hybrid DFT (HSE06) predicts that HfInSe (P4/nmm) has a lowest optical phonon at the zone centre (negative if imaginary) of 42.95 cm⁻¹. HSEsol gives Ge9Si5 (R3m) a calculated smallest direct gap of 1.233 eV. DFT (PBEsol) gives ScZrSnN (P-6m2) (in the ScTiSnN lattice) a resistivity from phonons at 300 K (in the basal plane) of 11.68 μΩ cm, a resistivity from phonons at 300 K (along c) of 92.90 μΩ cm, an electron-phonon coupling constant λ of 0.246 and an electrons' mean free path at 300 K of 12.13 nm. hybrid DFT (HSE06) predicts that NiPtF6 (R-3) ((10-10) biaxial strain, ε = +0.75%) has a lattice constant c of 13.72 Å, a density of 6.025 g/cm³, a mean distance to the nearest neighbour of 1.943 Å, a shortest distance from Pt to its first shell of neighbours of 1.934 Å, a longest distance from Pt to its first shell of neighbours of 1.935 Å and a strain normal to the (10-10) plane of -0.547 %. Measurements on unstrained NiPtF6 (LiSbF6 type, R-3) find a density of 6.35 g/cm³ (powder). Measurements on unstrained NiPtF6 (R-3) find a = 4.93, c = 13.68 Å (diffraction).